Simulation summary

3C-metallic silver | optB88-vdW | bulk modulus: 103 GPa; vs measured: bulk modulus 101 GPa
Ba3CaCl8 [Pm-3m] | PET-MAD-S 1.6+D3(BJ) (machine-learned potential) | bulk modulus: 37 GPa
tetragonal LuBi2O4Cl [P4/mmm, no. 123] | r²SCAN | bulk modulus: 82 GPa
HgCd3S3Se [P3m1] | Stillinger-Weber (force field) | bulk modulus: 61 GPa
rhombohedral Ti4HfCN4 [R3m, no. 160] | PET-OMat-S (machine-learned potential) | bulk modulus: 253 GPa
Al [Fm-3m] | GGA-PBE | bulk modulus: 86 GPa; vs measured: bulk modulus 70 GPa (typical value)
cubic BaSe (barium monoselenide) [Fm-3m, no. 225], on the lattice of BaS | MACE-MPA-0+D3(BJ) (machine-learned potential) | bulk modulus: 60 GPa; vs measured: unstrained BaSe (Fm-3m): bulk modulus 41.5 GPa
orthorhombic Zn5S3SeTe [C222_1, no. 20] | Stillinger-Weber (force field) | bulk modulus: 81 GPa